DFT results

Q: What does DFT-r2SCAN give for cubic U₄CoGa₁₂ [No. 229]?
A: The formation energy is -0.41 eV per atom.

Task: estimate the DFT-HSE06 result for ReP2O7 [R-3].
Answer: theoretical least direct gap 3.44 eV

Q: What does DFT-r2SCAN give for W4Re2C5 [R-3m]?
A: The bulk modulus is 407 GPa.

Task: estimate the r2SCAN+D4 result for CNSI [P21].
Answer: theoretical band gap 1.57 eV

Task: estimate the r2SCAN+rVV10 result for ThPt2 [I4/mmm].
Answer: volume 20.8 Å³ per atom

Q: What does DFT-HSE06 give for tetragonal CsAgI₂ [No. 140]?
A: The theoretical band gap is 3.76 eV.

Task: estimate the DFT-r2SCAN result for tetragonal AgIO₃ [No. 87].
Answer: theoretical band gap 1.71 eV
Measurements on AgIO3 (Pca21) find a band gap of 3.4 eV (approximate value).

Task: estimate the DFT-r2SCAN result for orthorhombic SiSe₂ [No. 72].
Answer: volume 30.6 Å³ per atom
When it is measured, the volume is 28.25 Å³/atom (diffraction).

Q: What does DFT-r2SCAN give for tetragonal LiAg₂F₄ [No. 121]?
A: The density is 4.98 g/cm³, the energy above competing phases is 74 meV/atom and the cohesive energy is 3.28 eV/atom.

Q: What does DFT-r2SCAN give for orthorhombic GdLuO₂Te [No. 64]?
A: The formation energy is -3.17 eV per atom.

Q: What does DFT-r2SCAN give for orthorhombic IrAu₂Zn₃ [No. 38]?
A: The bulk modulus is 150 GPa.

Task: estimate the r2SCAN+rVV10 result for monoclinic TaI₅ [No. 12].
Answer: volume 38.8 Å³ per atom

Q: What does DFT-r2SCAN give for rhombohedral EuTh₂As₂ [No. 166]?
A: The density is 8.43 g/cm³, the energy above competing phases is 204 meV/atom, the cohesive energy is 5.08 eV/atom and the states at Fermi level is 0.32 per eV per atom.

Q: What does an independent-particle absorption spectrum (r2SCAN+rVV10, shifted to HSE06's gap) give for AcAlF6 [R-3m] (gap: HSE06, wavelength: 150, thickness: 500)?
A: The Abbe number is 118.8.

Task: estimate the DFT-r2SCAN result for tetragonal Zr₂CrH₆ [No. 139].
Answer: density 5.24 g/cm³, energy above competing phases 7 meV/atom, cohesive energy 3.63 eV/atom and states at Fermi level 0.17 per eV per atom

Q: What does GW (G₀W₀@HSE06) give for trigonal Ag₂PdBr₆ [No. 162] (start: HSE06)?
A: The theoretical band gap is 0.74 eV.

Q: What does DFT-PBE give for BiVO4 [Cmcm]?
A: The volume is 16.7 Å³ per atom.
Experimentally, BiVO4 (Pbcn) has a volume of 13.51 Å³/atom (diffraction).

Q: What does r2SCAN+rVV10 give for Rb2AsTe3 [P-1] (remark: the crystal is unstable)?
A: The energy given off on taking up O2 is 5.14 eV per molecule.

Task: estimate the DFT-r2SCAN result for monoclinic SiH₃F₃·H₂O [No. 4].
Answer: density 1.61 g/cm³, energy above competing phases 191 meV/atom and cohesive energy 3.65 eV/atom

Q: What does DFT-r2SCAN give for V2TcSi [P42/mmc]?
A: The density is 7.31 g/cm³, the energy above competing phases is 58 meV/atom, the cohesive energy is 5.67 eV/atom and the states at Fermi level is 0.56 per eV per atom.

Q: What does r2SCAN+rVV10 give for trigonal YCuZnAs₂ [No. 156]?
A: The density is 6.35 g/cm³, the energy above competing phases is 7 meV/atom and the cohesive energy is 4.07 eV/atom.

Task: estimate the DFT-r2SCAN result for monoclinic Li₁₀Hg₂S₇ [No. 8].
Answer: density 3.42 g/cm³, energy above competing phases 19 meV/atom and cohesive energy 3.19 eV/atom

Q: What does G₀W₀@r2SCAN, before the exciton give for orthorhombic LiPO₃ [No. 60]?
A: The theoretical band gap by G0W0, before the exciton is 9.96 eV.

Q: What does DFT-r2SCAN give for orthorhombic Lu₅Ni₂In₄ [No. 55]?
A: The density is 10.06 g/cm³, the cohesive energy is 4.26 eV/atom and the states at Fermi level is 0.51 per eV per atom.